Calculated properties

Task: estimate the HISS+SOC result for the (110) surface plane of sodium strontium arsenide NaSrAs (F-43m) (12.6 Å film).
Answer: calculated energy band gap 1.53 eV

Q: What does PBE0 give for Ca2SnTe3 (Immm)?
A: The calculated energy band gap is 2.22 eV.

Task: estimate the HSE06 hybrid DFT result for the (010) surface of Y2RhSi2 (C2/m) (6.3 Å film).
Answer: calculated energy band gap 0.00 eV

Q: What does r2SCAN meta-GGA give for the (0001) surface plane of La3Co3Bi intermetallic (P63/m) (6.3 Å film)?
A: The calculated energy band gap is 0.00 eV.

Task: estimate the r2SCAN meta-GGA result for SrGaAlSe4 (P4/nbm).
Answer: calculated energy band gap 2.29 eV

Task: estimate the HSE06 hybrid DFT result for the (100) surface of TiMo2Al2 (P4/mbm) (13.5 Å film).
Answer: calculated energy band gap 0.00 eV

Task: estimate the HSE06 hybrid DFT result for the (110) surface of Cs2AgRhF6 (Fm-3m) (12.4 Å film).
Answer: calculated energy band gap 3.05 eV

Task: estimate the HISS result for a two-dimensional crystal of PH4Br (P4/nmm) (1 layer).
Answer: calculated energy band gap 5.88 eV

Q: What does HSE06 hybrid DFT give for the sodium praseodymium titanium oxide NaPrTiO4 (P4/nmm)?
A: The calculated energy band gap is 0.00 eV.

Task: estimate the AM05 result for Ag5Ga4 intermetallic (I4/mmm).
Answer: calculated energy band gap 0.00 eV

Task: estimate the N12-SX result for RbO4Br (Pnma).
Answer: calculated energy band gap 5.91 eV

Task: estimate the HSE06 hybrid DFT result for the (100) surface of RbLiSe (P4/nmm) (11.4 Å film).
Answer: calculated energy band gap 2.90 eV

Q: What does HSE06 hybrid DFT give for monoclinic DyNbO4?
A: The calculated energy band gap is 5.07 eV.
In experiments on it, the band gap is 4.93 eV (monoclinic fergusonite, powder, UV-vis diffuse reflectance).

Task: estimate the PBEsol+DMFT result for the (10-10) surface plane of Sc3RhNi2Sn3 intermetallic (P-62m) (6.3 Å film).
Answer: calculated energy band gap 0.00 eV

Q: What does HSE06 hybrid DFT give for Cu2ZnGeS2Te2 (P1)?
A: The calculated energy band gap is 1.07 eV.

Q: What does HSE06 hybrid DFT give for MgSc2Zn intermetallic (P4/mmm)?
A: The calculated energy band gap is 0.00 eV.